How well do first-principles methods describe CrVMoO7 (P-1)?

Néel temperature: calculated: r²SCAN+U 19 K | experiment: 26.5 K (for Cr, of the Cr moments, from the heat capacity, on a pressed pellet)
Volume: calculated: PBE+U 14.82 Å³/atom; PBE 14.25 Å³/atom; r²SCAN+U 13.97 Å³/atom; r2SCAN 13.9 Å³/atom; HSE06 13.97 Å³/atom; r²SCANh 13.83 Å³/atom | experiment: 13.91 Å³/atom (153 K, diffraction); 13.93 Å³/atom (293 K, diffraction)
Highest zone-center phonon (calculated without LO-TO splitting): calculated: r²SCAN+U 1002 cm⁻¹ | experiment: 982 cm⁻¹ (powder, FT-Raman spectroscopy)